{"formula": "Li₂B₂Se₅", "sg": "Cmcm", "xc": "DFT-r2SCAN", "volume per atom [A^3/atom]": 23.5, "observed": "Li2B2Se5 (C2/c): volume = 18.25 Å³/atom (diffraction)"}
{"formula": "Li₃Sc(BO₃)₂", "sg": "P1", "xc": "DFT-r2SCAN", "volume per atom [A^3/atom]": 9.3, "observed": "Li3Sc(BO3)2 (P21/c): volume = 9.69 Å³/atom (293 K, diffraction)"}